DFT results

* Rb5PI2 (P4/mmm): PBE+D3(BJ) mean atomic volume 55.4 Å^3/atom
* Hf2TiCrN4 (#10): MACE-MPA-0 (machine-learned potential) mean atomic volume 10.4 Å^3/atom
* Bi2O2Te (#160), under 4 GPa pressure: optB88-vdW mean atomic volume 21.0 Å^3/atom
* Mg3CTe (Pm-3m), +1.2% biaxial strain in the (001) plane: r²SCAN mean atomic volume 18.1 Å^3/atom
* SnSi3O8 (#47), biaxial ε∥ = +2%, (001) plane: rigid-ion Morse (force field) mean atomic volume 9.5 Å^3/atom
* wurtzite CdSe, under uniaxial strain of +0.5% in the [0001] direction: GGA-PBE mean atomic volume 29.9 Å^3/atom; vs measured: unstrained CdSe (P63mc): volume 28.05 Å³/atom (diffraction)
* orthorhombic LaScO3, under uniaxial strain of -1.5% in the [001] direction: PET-OMat-S (machine-learned potential) mean atomic volume 13.5 Å^3/atom; vs measured: unstrained LaScO3 (Pnma): volume 13.31 Å³/atom (diffraction)
* TiCrN2 (#187), under 4 GPa pressure: r²SCAN mean atomic volume 8.8 Å^3/atom
* Cd3SeTe2 (#44), biaxial ε∥ = -0.75%, (010) plane: bond-order (force field) mean atomic volume 31.5 Å^3/atom
* KTaO3 (#221), biaxial ε∥ = -3.6%, (001) plane: DFT-LDA mean atomic volume 11.6 Å^3/atom; vs measured: unstrained KTaO3 (Pm-3m): volume 12.69 Å³/atom (298 K, diffraction)
* L11 NiCu (#166), under 1.5 GPa pressure: GGA-PBEsol mean atomic volume 10.7 Å^3/atom
* CdI2-type PtSe2, biaxial ε∥ = +1.5%, (0001) plane: PBE+D3(BJ) mean atomic volume 20.0 Å^3/atom; vs measured: unstrained PtSe2 (P-3m1): volume 20.18 Å³/atom (diffraction)
* Sn2PtS5Se (#8), biaxial ε∥ = +1%, (100) plane: PBE+D3(BJ) mean atomic volume 21.8 Å^3/atom
* shandite-type Ni3Sn2S2 (R-3m), -1% biaxial strain in the (10-10) plane: GGA-PBEsol mean atomic volume 15.6 Å^3/atom; vs measured: unstrained Ni3Sn2S2 (R-3m): volume 16.25 Å³/atom (diffraction)
* SnSi2Ge3 (#119): revPBE mean atomic volume 25.0 Å^3/atom
* Y4Bi2NbSbO14 (C2/m): SevenNet-0 (machine-learned potential) mean atomic volume 14.2 Å^3/atom